First-principles data

monoclinic Ga2O3 was studied in DFT (PBEsol), where its volume per atom equals 10.6 A^3/atom. In the lab, Ga2O3 (C2/m) shows a volume of 10.44 Å³/atom (273 K, diffraction).